DFT results

Q: What does SevenNet-l3i5 (machine-learned potential) give for SnAlCr2Ti4 (space group R-3m)?
A: The lowest optical-branch frequency at the BZ center (negative for an imaginary mode) is 67.41 cm⁻¹.

Task: estimate the GFN1-xTB (tight binding) result for Al2PAs (space group P3m1) (+3% biaxial strain in the (0001) plane) (remark: without LO-TO splitting).
Answer: highest phonon wavenumber at q = 0 (without LO–TO splitting) 376 cm⁻¹

Q: What does SevenNet-0 (machine-learned potential) give for Si2GeSn (space group Cm) (biaxial ε∥ = -1%, (001) plane)?
A: The mean atomic volume is 24 A^3/atom.

Task: estimate the SevenNet-0 (machine-learned potential) result for MoZrN2 (space group P-3m1).
Answer: mean atomic volume 11 A^3/atom

Q: What does LDA give for ZnGeAs2 (space group P-4m2)?
A: The mean atomic volume is 22 A^3/atom.
In the lab, ZnGeAs2 (I-42d) shows a volume of 22.40 Å³/atom (diffraction).

Task: estimate the LDA (VWN) result for Al4Se3S (space group P3m1) (-1.5% biaxial strain in the (0001) plane).
Answer: calculated lowest direct bandgap 2.293 eV

Task: estimate the LDA result for Sb4Se3S3 (space group Pmn2_1) (biaxial ε∥ = -2.4%, (010) plane).
Answer: mean atomic volume 24 A^3/atom

Task: estimate the GW (G₀W₀@PBE) result for AlGaAsSb (space group R3m) (applied [1-100]–[11-20] shear of +4.5%) (remark: doubtful: the step to a band edge, which was taken from another method's bands, may not hold here).
Answer: calculated bandgap energy 0.8 eV

Task: estimate the PBE result for KTlI2 (space group P-3m1).
Answer: a-axis length 4.957 Å, unit-cell edge length c 8.590 Å, D_calc 4.517 g cm⁻³ and average nearest-neighbor distance ⟨dNN⟩ 3.578 Å

Q: What does optB88-vdW give for HfTi4Se10 (space group P-3m1) (-3.6% biaxial strain in the (0001) plane, other dimensions held)?
A: The average DOS within approximately ±0.4 eV of the Fermi level is 0.290 states/eV per atom, the energy relative to the unstrained structure is 28.61 meV per atom and the average in-plane normal stress (+ tensile, − compressive) is -5.815 GPa.

Q: What does PET-OMat-S (machine-learned potential) give for Ni4GeSi (space group Pmc2_1) (biaxial ε∥ = -0.8%, (100) plane)?
A: The energy relative to the unstrained structure is 1.045 meV per atom and the average in-plane normal stress (+ tensile, − compressive) is -1.909 GPa.

Q: What does r2SCAN give for IrCuAl (space group F-43m)?
A: The average DOS within approximately ±0.2 eV of the Fermi level is 0.420 states/eV per atom and the average Fermi velocity is 5.273 10⁵ m/s.

Task: estimate the LDA result for SnSiGe2 (space group R3m) (+2.4% [0001] uniaxial strain, lateral dimensions fixed).
Answer: average DOS within approximately ±0.2 eV of the Fermi level 0.077 states/eV per atom

Task: estimate the PBE result for chromium(II,III) fluoride (Cr2F5) (space group C2/c) (FM state).
Answer: calculated bandgap energy 0.3 eV

Task: estimate the EAM (force field) result for Al5Ni (space group Amm2) (remark: doubtful: it relaxed to a cell whose proportions differ from the given one's by over 8%).
Answer: lowest optical-branch frequency at the BZ center (negative for an imaginary mode) 95.18 cm⁻¹

Q: What does LAK give for barium peroxide (BaO2) (space group Pnma) (under 3 GPa pressure) (remark: doubtful)?
A: The effective mass of electrons is 1.91 m₀.

Q: What does vdW-DF-cx give for gamma-magnesium hydride (space group Pbcn)?
A: The effective mass of electrons is 0.52 m₀.

Task: estimate the LDA result for hexagonal boron nitride (-1% [1-100] uniaxial strain).
Answer: mean atomic volume 9 A^3/atom
Measurements on unstrained BN (P63/mmc) find a volume of 9.04 Å³/atom (diffraction).

Task: estimate the PBEsol result for SnSi5 (space group Imm2) (at 1 GPa).
Answer: a-axis length 3.949 Å, lattice parameter b 11.85 Å, unit-cell edge length c 5.603 Å, D_calc 3.284 g cm⁻³, average nearest-neighbor distance ⟨dNN⟩ 2.376 Å and d_min(Sn–first shell) 2.539 Å

Q: What does PBE give for Ga2NP (space group P3m1) (biaxial ε∥ = +3%, (0001) plane)?
A: The mean atomic volume is 17 A^3/atom.

Q: What does SevenNet-l3i5 (machine-learned potential) give for PZT 50/50 (Pb2ZrTiO6) (space group Amm2) (-1% [100] uniaxial strain)?
A: The mean atomic volume is 15 A^3/atom.

Task: estimate the EAM (force field) result for PtAgCuAl (space group Pmmm) (-0.8% uniaxial strain along [010]) (remark: doubtful: it relaxed to a cell whose proportions differ from the given one's by over 8%).
Answer: energy relative to the unstrained structure 0.279 meV per atom and uniaxial stress σ (positive in tension) -0.758 GPa

Task: estimate the PBE result for Pb4Pt (space group P4/nbm) (biaxial ε∥ = -1.5%, (100) plane).
Answer: mean atomic volume 28 A^3/atom
Experimentally, unstrained Pb4Pt (P4/nbm) has a volume of 26.55 Å³/atom (diffraction).

Q: What does r2SCAN give for Zn3Mg2Se2Te3 (space group R3m)?
A: The calculated bandgap energy is 1.2 eV.